Computed values

[BEEF-vdW] orthorhombic CaMn2O3 in Cmmm, #65 (remark: doubtful: it includes the strain energy of another functional's geometry): ΔEf = -1.93 eV atom⁻¹
[optPBE-vdW] trigonal Ta3Co2Mo4 in P-3m1, #164: electronic density of states near the Fermi level (within about 0.2 eV) = 1.033 states/eV per atom, DOS spin polarization near EF = 11.06 %, largest atomic spin magnetic moment = 1.254 Bohr magnetons
[OFR2] Cs2TiClBr5 in I4mm: ΔEf = -1.86 eV atom⁻¹
[PBEsol] alpha-UH2O4, biaxially strained by +2% in the (100) plane (remark: without LO-TO splitting): highest phonon wavenumber at q = 0 (without LO–TO splitting) = 3294 cm^-1
[r2SCAN+D3(BJ)] SiSSe in P21/c, +1% uniaxial strain along [001]: theoretical smallest valence-to-conduction band gap at the same k-point = 3.160 eV
[rev-vdW-DF2] skippenite (Bi2Se2Te) in R-3m, +4.5% biaxial strain in the (11-20) plane: cell volume per atom = 32.9 Å3/atom; vs experimental value: unstrained Bi2Se2Te (R-3m): volume = 29.43 Å³/atom (diffraction)
[MACE-MPA-0 (machine-learned potential)] CoAu2Ni3Si6 in P4mm (remark: doubtful: it relaxed to a cell whose proportions differ from the given one's by over 8%; without LO-TO splitting): highest phonon wavenumber at q = 0 (without LO–TO splitting) = 350 cm^-1
[r2SCAN+rVV10] triclinic C14H4Te12 in P-1, #2, pressurized to 1.5 GPa: cell volume per atom = 19.1 Å3/atom
[MACE-MPA-0 (machine-learned potential)] Fe4CoSn2 in R-3m (remark: without LO-TO splitting): highest phonon wavenumber at q = 0 (without LO–TO splitting) = 221 cm^-1
[WC] tetragonal Ni6IrCo in P4/mmm, #123 (remark: doubtful: it includes the strain energy of another functional's geometry): ΔEf = 0.04 eV atom⁻¹
[r²SCAN] L12 PtCo3, -2.4% biaxial strain in (110), no Poisson relaxation: net magnetic moment μ = 1.51 μB per atom
[HSE06] rhombohedral Rb3NbSeTe3 in R3m, #160: ΔEf = -1.00 eV atom⁻¹
[PBEsol] VPd7 in Fm-3m: C44 = 105.4 GPa, largest atomic spin magnetic moment = 1.333 Bohr magnetons, Hill-averaged Poisson ratio = 0.339, longitudinal wave velocity of the polycrystalline aggregate = 5.080 km s⁻¹, transverse elastic wave velocity in the polycrystal = 2.507 km s⁻¹, elastic-constant Debye temperature TD = 344.8 K
[r2SCAN+SOC] tetragonal CrAu2 in I4/mmm, #139, uniaxially strained by +2.4% along [001]: net magnetic moment μ = 0.00 μB per atom
[MACE-MPA-0 (machine-learned potential)] orthorhombic Cr3GaN in Cmcm, #63, lattice fixed to that of Ti3GaN: Voigt–Reuss–Hill shear modulus = 44.28 GPa, Young's modulus E in the Hill approximation = 104.2 GPa, Hill-averaged Poisson ratio = 0.177, longitudinal wave velocity of the polycrystalline aggregate = 4.423 km s⁻¹, transverse elastic wave velocity in the polycrystal = 2.772 km s⁻¹, elastic-constant Debye temperature TD = 378.8 K
[HSE06] triclinic K2CaTiSe4 in P-1, #2, ordered P2/m structure: theoretical band gap Eg = 0.95 eV
[WC] rhombohedral ordered Hf0.75Ti0.25O2 in R-3m, #166, pressurized to 15 GPa: theoretical band gap Eg = 2.02 eV
[r²SCAN] La4N2O3 in C2/m, +2.4% biaxial strain in the (001) plane, other dimensions held: theoretical smallest valence-to-conduction band gap at the same k-point = 2.213 eV
[PET-OMAD-S+D3(BJ) (machine-learned potential)] delafossite YCuO2 in R-3m: cell volume per atom = 14.8 Å3/atom
[HSE06] monoclinic ordered Bi2S0.5Se2.5 in C2/m, #12 (remark: doubtful: it includes the strain energy of another functional's geometry): ΔEf = -0.31 eV atom⁻¹
[BLYP] tetragonal PtF4 in I41md, #109, uniaxially strained by +1.5% along [110]: cell volume per atom = 14.0 Å3/atom; vs experimental value: unstrained PtF4 (Fdd2): volume = 12.71 Å³/atom (293 K, diffraction)
[HSE06] chalcopyrite MgSiP2 in I-42d, #122: theoretical band gap Eg = 2.01 eV; vs experimental value: band gap = 2.03 eV (chalcopyrite)
[r2SCAN+D3(BJ)] hexagonal ordered GaTe0.5Se0.5 in P63mc, #186, +1.6% biaxial strain in (0001), no Poisson relaxation: strain energy Es = 4.422 meV atom⁻¹, average in-plane stress (σxx + σyy)/2 (tensile > 0) = 1.674 GPa
[r²SCAN] α-CTa2 in P-3m1, #164, pressurized to 5 GPa: lattice constant a = 3.095 Å, lattice parameter c = 4.920 Å, theoretical density = 15.22 g/cc, avg. NN distance rNN = 2.181 Å, shortest Ta–neighbor distance in the first coordination shell = 2.181 Å, longest Ta bond length in the first coordination shell = 2.181 Å; vs experimental value: CTa2 (Mo2C type, pseudohexagonal, P-3m1) at ambient pressure: a = 3.104, c = 4.941 Å; CTa2 (P-3m1) at ambient pressure: density = 15 g/cm³
[PBEsol] trigonal ordered Sn0.375Ge0.25Si0.375 in P3m1, #156, pressurized to 3 GPa: cell volume per atom = 24.6 Å3/atom
[v2-sregTM] trigonal Ta2N in P-31m, #162, biaxially strained by -0.75% in the (0001) plane: electronic density of states near the Fermi level (within about 0.2 eV) = 0.340 states/eV per atom
[HSE06] In7P4As3 in R3m, R3m order with 43% unlike pairs: theoretical smallest valence-to-conduction band gap at the same k-point = 0.920 eV, E_rel (reference: R3m ordering, 29% unlike pairs) = 0.109 meV atom⁻¹
[r2SCAN+D3(BJ)] As6S2Te7 in C2/m, on the lattice of Sb6S2Te7: theoretical smallest valence-to-conduction band gap at the same k-point = 0.256 eV
[rVV10] trigonal Sb4TeSe3I4 in P3m1, #156 (remark: without LO-TO splitting): highest phonon wavenumber at q = 0 (without LO–TO splitting) = 181 cm^-1
[MS1] chalcopyrite CdSiP2: cell volume per atom = 21.3 Å3/atom
[PET-OMat-S (machine-learned potential)] orthorhombic HfCo5 in Cmmm, #65: lowest zone-center optical phonon frequency (negative if imaginary) = 103.8 cm^-1
[PBEsol] tetragonal Sr3Ru2Se7 in I4/mmm, #139: cell volume per atom = 23.6 Å3/atom